According to DFT-HSE06, the (11-20) surface of zinc selenide (R3m) (8.0-Å-thick slab) has a computed smallest direct gap of 3.061 eV. Measurements on bulk ZnSe (F-43m) find a band gap of 2.67 eV (300 K, direct).

According to HISS, the (010) surface of N3 W1 Y1 (Pmc21) (11.8-Å-thick slab) has a computed smallest direct gap of 3.012 eV.

According to MS2, a two-dimensional (2D) nanosheet of Mo1 Se2 Te2 W1 (Cm) (1 layer thick) has a computed smallest direct gap of 1.252 eV.

According to HSE12s+SOC, a two-dimensional (2D) nanosheet of zirconium tungstate (P-3m1) (1 layer thick) has a computed smallest direct gap of 5.203 eV. Experimentally, bulk ZrW2O8 (P213) has a band gap of 4.0 eV.

At the BEEF-vdW level, Ge1 O8 Ti2 Zr1 (Cmm2) shows a computed smallest direct gap of 1.746 eV.

According to DFT-HSE06, the (001) surface of Al4 Ga1 N5 (Immm) (21.7-Å-thick slab) has a computed smallest direct gap of 2.376 eV.

According to PBEsol+D3(BJ), the (11-20) surface of Cd2 Hg2 S1 Te3 (R3m) (9.0-Å-thick slab) has a computed smallest direct gap of 1.226 eV.

According to DFT-r2SCAN, the (010) surface of Hg3 Te5 Zn2 (Imm2) (11.2-Å-thick slab) has a computed smallest direct gap of 1.141 eV.

According to DFT-PBEsol, the (11-20) surface of LuBiO3 (R3c) (5.9 Å film) has a computed smallest direct gap of 3.179 eV.

At the DFT-HSE06 level, the (100) surface of Hg1 Mg2 Te5 Zn2 (Imm2) (4.4-Å-thick slab) shows a computed smallest direct gap of 3.003 eV.

According to HISS+SOC, the (100) surface of As4 In5 Sb1 (Imm2) (6.6-Å-thick slab) has a computed smallest direct gap of 1.253 eV.

According to DFT-PBEsol, strontium orthosilicate (Fddd) has a computed smallest direct gap of 4.241 eV.

According to DFT-PBEsol, lanthanum yttrium oxide (P6/mmm) has a computed smallest direct gap of 1.764 eV.

At the GW (G0W0 from PBEsol) level, a two-dimensional (2D) nanosheet of S7 Se1 Sn2 Zr2 (Pm) (2 ML) shows a computed smallest direct gap of 1.250 eV.

At the vdW-DF2 level, Li4 S1 Se1 (P4/mmm) shows a computed smallest direct gap of 3.287 eV.

According to DFT (LDA), the (001) surface of As1 Ba1 Cu1 (P213) (6.6-Å-thick slab) has a computed smallest direct gap of 1.042 eV.

At the DFT-r2SCAN level, the (110) surface of NaBH4 (P42/nmc) (9.0 Å film) shows a computed smallest direct gap of 6.925 eV.

At the WC level, the (010) surface of MgHgS2 (Cm) (3.8 Å film) shows a computed smallest direct gap of 2.440 eV.

According to DFT-HSE06, the (001) surface of Pb2O3 (P21/c) (14.4 Å film) has a computed smallest direct gap of 2.189 eV.

At the DFT-PBEsol level, a (11-20) film of Y2CF2 (about 7 Å thick (on the ordered crystal's own axes), with Lu for the outermost Y) shows a computed smallest direct gap of 1.382 eV.

At the DFT-PBEsol level, the (100) surface of sodium tetraiodoaluminate (I-4) (7.1-Å-thick slab) shows a computed smallest direct gap of 4.004 eV.

According to DFT-HSE06, the (010) surface of ScAuSnS2Se (Cmcm) (7.0 Å film) has a computed smallest direct gap of 2.788 eV.

According to DFT-r2SCAN, the (100) surface of Au3 O2 Rb5 (Pbam) (14.6-Å-thick slab) has a computed smallest direct gap of 0.989 eV.

According to HISS, the (010) surface of magnesium orthogermanate (Pbam) (13.5-Å-thick slab) has a computed smallest direct gap of 6.163 eV. When Mg2GeO4 (spinel, Fd-3m) is measured, the optical gap is 5.1 eV (film, spectroscopic ellipsometry).

According to DFT-HSE06, As4 In5 P1 (Imm2) has a computed smallest direct gap of 0.579 eV.

According to N12-SX, the (11-20) surface of Al2 As2 In1 N1 (P3m1) (7.7-Å-thick slab) has a computed smallest direct gap of 1.725 eV.

According to DFT-HSE06, the (100) surface of Ca1 I4 Tl2 (C2/m) (6.5-Å-thick slab) has a computed smallest direct gap of 3.516 eV.

At the HSE12 level, the (11-20) surface of Cd3 Hg1 S2 Se2 (R3m) (10.5-Å-thick slab) shows a computed smallest direct gap of 2.213 eV.

At the HISS+SOC level, the (10-11) surface of Cd2 Ra1 Sb2 (P-3m1) (11.1-Å-thick slab) shows a computed smallest direct gap of 1.322 eV.

At the HISS level, the (010) surface of Ge1 N2 O1 Ti1 (Cc) (9.0-Å-thick slab) shows a computed smallest direct gap of 3.765 eV.

According to DFT-PBEsol, the (10-10) surface of Ac1 Se2 Tl1 (R-3m) (13.0-Å-thick slab) has a computed smallest direct gap of 1.399 eV.

At the vdW-DF3-opt1 level, the (101) surface of Ba3 O6 Y2 (I4/mmm) (8.5-Å-thick slab) shows a computed smallest direct gap of 2.692 eV.